First-principles data

In2 S6 Zn3 (P3m1, #156), geometry from r2SCAN plus rVV10 nonlocal correlation by PBE0 → calculated band gap 1.38 eV; vs measured: band gap = 2.8 eV (optical absorption)
rock-salt silver bromide (Fm3̄m, #225) by GGA-PBEsol → highest phonon at Γ with LO-TO splitting 125 cm⁻¹, LO phonon at Γ 125 cm⁻¹; vs measured: zone-centre LO phonon = 138 cm⁻¹ (NaCl type)
C15 CaAl2 (Fd-3m) by MACE-MPA-0 (a learned potential that was trained on PBE), at its own relaxed structure and not DFT's → formation energy -0.34 eV/atom; vs measured: formation enthalpy = -100 kJ/mol
kagome-staircase nickel orthovanadate by optB86b-vdW (remark: in its own antiferromagnetic order) → net magnetic moment 0.00 μB/atom
calcium magnesium orthosilicate olivine by MS2 → lattice constant a 11.104 Å, lattice constant b 6.360 Å, lattice constant c 4.808 Å; vs measured: a = 11.11, b = 6.389, c = 4.828 Å (diffraction, on the paper's own axes)
double perovskite Ca₂InNbO₆ by HSE06+D3 → formation energy -2.79 eV/atom
Ba2YCu3O7 (Pmmm) by LAK → lattice constant a 3.864 Å, lattice constant b 3.918 Å, lattice constant c 11.865 Å; vs measured: a = 3.82, b = 3.88, c = 11.662 Å (diffraction, on the paper's own axes)
F6 Gd1 K3 (P2₁/c, #14) by r²SCAN+rVV10 → spin moment of Gd 6.83 μB
pseudobrookite magnesium dititanate by revTPSS → lattice constant a 3.754 Å, lattice constant b 9.752 Å, lattice constant c 10.035 Å; vs measured: a = 3.745, b = 9.749, c = 9.991 Å (powder XRD, on the paper's own axes)
perovskite KZnF3 (Pm-3m) by r²SCANh (remark: of the electrons alone, at long wavelengths) → refractive index 1.49, birefringence 0.000; vs measured: refractive index = 1.53 (at 589 nm)
YAG (Y3Al5O12) (Ia-3d) by B3LYP (remark: the highest of several) → LO phonon at Γ 845 cm⁻¹
B2 nitinol (Pm3̄m, #221) by AM05 → spin moment of Ti 0.00 μB, spin moment of Ni 0.00 μB
haydeeite (Cu₃Mg(OH)₆Cl₂) by rev-vdW-DF2 → formation energy -1.11 eV/atom
monazite-type strontium chromate by r²SCAN → volume 14.3 Å³/atom; vs measured: volume = 14.26 Å³/atom (diffraction)
antifluorite diberyllium boride, with r2SCAN cell and atomic positions by RPA → bulk modulus 146 GPa; vs measured: bulk modulus = 124 GPa (298 K, adiabatic)
alpha-magnesium orthosilicate by revTPSS → elastic constant C33 316 GPa, elastic constant C44 78.7 GPa, elastic constant C66 66.6 GPa
Sr2YTaO6 (P21/c) by r²SCANh → formation energy -3.48 eV/atom
covellite copper monosulfide (P6₃/mmc, #194) by LAK (remark: the same as without the splitting, since it is a metal in LAK) → highest phonon at Γ with LO-TO splitting 459 cm⁻¹
potassium iodide (KI) (Fm3̄m, #225) by r²SCAN+D3 → elastic constant C33 34.9 GPa, elastic constant C44 3.9 GPa, elastic constant C66 3.9 GPa; vs measured: C44 = 3.69 GPa (rocksalt)
Bi1 Cd1 Cl1 O2 (P2₁/m, #11), geometry from r2SCAN plus rVV10 nonlocal correlation by QSGW with the vertex → calculated band gap 5.18 eV
Ga2 Ge1 Na2 S6 (Fdd2, #43) by HSEsol → calculated band gap 3.88 eV; vs measured: band gap = 3.1 eV (orthorhombic)
barium manganese arsenide (BaMn₂As₂) (I4/mmm, #139) by HSE06+D3 → lattice constant a 4.143 Å, lattice constant c 13.258 Å; vs measured: a = 4.163, c = 13.448 Å (ThCr2Si2-type tetragonal, powder X-ray diffraction)
Ca4GdO(BO3)3 (Cm) by BLYP → lattice constant a 8.208 Å, lattice constant b 16.315 Å, lattice constant c 3.608 Å, cell angle β 101.26 degrees; vs measured: a = 8.105, b = 16.032, c = 3.56 Å (295 K, powder XRD, on the paper's own axes)
ferroelectric LiTaO3 (R3c), on the r2SCAN structure by r²SCANh → calculated band gap 5.21 eV; vs measured: band gap = 4.7 eV